Simulation summary

orthorhombic Mo2 Nb3 Ru1 [Cmmm] / PET-OMAD-S (machine-learned potential) / cell volume per atom 16.0 A^3/atom
tetragonal Ag6 Ni1 [I4/mmm] / GGA-PBEsol / cell volume per atom 15.7 A^3/atom
orthorhombic Ag2 Ge1 Se4 Zn1 [Pmn21] / r²SCAN / cell volume per atom 24.8 A^3/atom
trigonal I7 Nb3 Te1 [P3m1], uniaxially strained by -0.8% along [11-20] / PET-OMAD-S+D3(BJ) (machine-learned potential) / cell volume per atom 28.5 A^3/atom
orthorhombic Co2 Ta3 V1 [Fmm2], uniaxially strained by +1.5% along [001] / optPBE-vdW / cell volume per atom 15.0 A^3/atom
wurtzite silicon carbide / GGA-PBEsol / cell volume per atom 10.4 A^3/atom [experiment: volume = 10.34 Å³/atom (diffraction)]
tetragonal Cu6 Ni1 Pt1 [P4/mmm] / vdW-DF-cx / cell volume per atom 11.8 A^3/atom
gamma-Ti3O5 [C2/c] / GFN1-xTB (tight binding) / cell volume per atom 9.5 A^3/atom [experiment: volume = 10.68 Å³/atom (300 K, diffraction)]